PtPdCo₂Ge₄ [Pm] / GGA-PBE / average Co-site bond length (10 nearest neighbors): 2.666 Å
BaPbSn₂O₆ [Cm] / GGA-PBEsol (remark: doubtful: it relaxed to a cell whose proportions differ from the given one's by over 8%; without LO-TO splitting) / highest Γ-point phonon frequency: 690 cm-1
LiBaBi [P-62m], +2% strain applied along the [0001] axis / PBE+D3(BJ) / average volume per atom: 32.7 Å3/atom
BaMg₂Bi₂ [P-3m1], +2.4% strain applied along the [0001] axis / GW (G0W0 from LDA) / theoretical bandgap: 1.09 eV
CsInMo₂O₈ [P-3m1] / GGA-PBEsol / average volume per atom: 20.0 Å3/atom
MgZnO₂ [P-4m2], -2.4% isotropic strain within the (110) plane / rigid-ion Morse (force field) / energy relative to the unstrained structure: 3.454 meV per atom / mean biaxial stress (tension positive): -2.061 GPa
HgO [P3221], +1.5% biaxial strain in the (0001) plane, other dimensions held / DFT-LDA (remark: without LO-TO splitting) / highest Γ-point phonon frequency: 569 cm-1
Mn [Im-3m] / SCAN / total magnetic moment per atom: 0.90 μB/atom
CoAg2Cu [P2/m] / r²SCAN / theoretical bandgap: 0.00 eV
Pb₂Si₃Ge₅ [R3m] / GGA-PBE / average volume per atom: 26.1 Å3/atom
body-centered cubic Ti, external pressure of 1.5 GPa / GGA-PBEsol / average volume per atom: 16.3 Å3/atom; vs observed: Ti (Im-3m) at ambient pressure: volume 17.68 Å³/atom (298 K, diffraction)
tetragonal VIr, +0.75% isotropic strain within the (001) plane / GGA-PBEsol / minimum optical phonon frequency ω_min at the Γ point (imaginary modes negative): 173.6 cm-1
TiCoRu₃Si₁₀ [R3m], constrained to the TiCoNi₃Si₁₀ lattice / vdW-DF / DOS near E_F (about ±0.4 eV): 0.451 states/eV per atom
WTiO4 [Cmmm], +1% uniaxial strain along [001], other dimensions held / GGA-PBE / DOS near E_F (about ±0.2 eV): 0.656 states/eV per atom / energy relative to the unstrained structure: 1.292 meV per atom / uniaxial stress (tension positive): 3.660 GPa
Sc₅InN₆ [Cmmm] / MACE-MPA-0 (machine-learned potential) / minimum optical phonon frequency ω_min at the Γ point (imaginary modes negative): 152.3 cm-1
MgGeO₃ [I4/mcm] / rigid-ion Morse (force field) / average volume per atom: 9.8 Å3/atom; vs observed: MgGeO3 (C2/c): volume 10.88 Å³/atom (293 K, diffraction)
SnSi₅C₆ [P3m1] / SevenNet-l3i5+D3(BJ) (machine-learned potential) / formation energy from the elements: -0.05 eV atom⁻¹
WMoS₃Se [P3m1], under biaxial strain of +2.4% in the (0001) plane, other dimensions fixed / GFN1-xTB (tight binding) (remark: doubtful: it relaxed to a cell whose proportions differ from the given one's by over 8%) / electron effective mass m*: 0.88 m0
NbP [I4₁md], under biaxial strain of +3% in the (110) plane, other dimensions fixed / GGA-PBE / mean nearest-neighbor separation: 2.560 Å / minimum first-shell distance around P: 2.560 Å / d_max from P to its first coordination shell: 2.626 Å
WZ GaAs / DFT-LDA / C33: 164.9 GPa / C44: 36.50 GPa / VRH Poisson's ratio: 0.247 / estimated Vickers hardness (empirical correlation): 6.835 GPa / aggregate compressional wave velocity V_P: 4.964 km s⁻¹ / transverse elastic wave velocity in the polycrystal: 2.877 km s⁻¹; vs observed: GaAs (F-43m): Poisson's ratio 0.24, microindentation hardness 720 kgf/mm², or 7.06 GPa, longitudinal speed of sound 5150 m/s, transverse speed of sound 3.35 km/s (300 K)
CdO [Fm-3m] / optB88-vdW (remark: doubtful) / DOS near E_F (about ±0.2 eV): 0.043 states/eV per atom
Ga3AlN4 [P3m1], +0.5% biaxial strain in the (0001) plane / DFT-LDA / lattice parameter a: 3.156 Å / c-axis lattice parameter: 10.18 Å / crystal density: 5.526 g/cc / mean nearest-neighbor separation: 1.916 Å / minimum first-shell distance around Ga: 1.928 Å / d_max from Ga to its first coordination shell: 1.945 Å
CsTlCl₃ [Fm-3m], under biaxial strain of -3% in the (001) plane, other dimensions fixed / GGA-PBE / electron effective mass m*: 0.25 m0
Ga₄TeSe₃ [P3m1], -0.5% strain applied along the [0001] axis / PBE+D3(BJ) / hole eff. mass (directional harmonic avg.): 0.131 m0